Simulation summary

With DFT-r2SCAN, we obtain for Sn2InNaP4 [I-4, tetragonal] a modulus of rigidity (G) of 21 GPa and a Young's modulus (Y) of 55 GPa.

With r²SCAN+rVV10, we obtain for Li3Sn3S8 [R-3m] a modulus of rigidity (G) of 18 GPa and a Young's modulus (Y) of 49 GPa.

Calculations on SrHfB2O6 [R-3, rhombohedral] with DFT-HSE06 yield a computed lowest direct bandgap of 7.18 eV.

With DFT-r2SCAN, we obtain for boehmite (AlO2H) [Cmc21, orthorhombic] a ΔHf of -2.5 eV/atom. Experiment gives it a formation enthalpy of -996.1 kJ/mol (calorimetry).

With DFT-r2SCAN, we obtain for SnAu2Pa [P63/mmc, hexagonal] a ρ of 13.74 g/cm³, an energy above the convex hull of competing phases of -11 meV/atom, a cohesive energy Ec of 4.57 eV/atom and an electronic density of states at the Fermi level N(EF) of 0.13 per eV per atom.

Calculations on antifluorite Li2Te [Fm-3m, cubic] with DD-r²SCANH with spin-orbit coupling yield a difference between the lowest direct and fundamental band gaps (E_dir − Eg) in DD-r2SCANH of 0.91 eV.

With DFT-r2SCAN, we obtain for ZrBiO4 [P-1, triclinic] a magnetic moment of 0.0 μ_B/atom.

Calculations on 3R-ScAgO2 (gap: G0W0, wavelength: 193, thickness: 500) with DFT-r2SCAN yield a computed Kane energy EP of the lowest direct interband transition of 3.60 eV.

With r²SCAN with spin-orbit coupling, we obtain for MgCd5As4 [Ibca] a Rashba-like share of the spin pattern at the bottom of the conduction band (r2SCAN meta-GGA) of 0.00 % and a valley splitting Δv of the valence band edge at the r²SCAN level of 0.000 meV.

Calculations on MoFeLaSrO6 [P21, monoclinic] with DFT-r2SCAN yield a magnetic moment of 0.3 μ_B/atom.

Calculations on BaTlBi [P3m1] (temperature: 300, bands: hse06, carriers: holes, doping: 19) with r²SCAN's bands fitted to HSE06's (with spin-orbit coupling) yield an Eg used (HSE06+SOC) of 0.19 eV.

Calculations on ScTi4N5 [I4/mmm] (spin-orbit: if heavy) with r²SCAN with the coupling to phonons yield a Sommerfeld constant from r2SCAN with any spin-orbit coupling correction included of 16.06 mJ/(mol K²).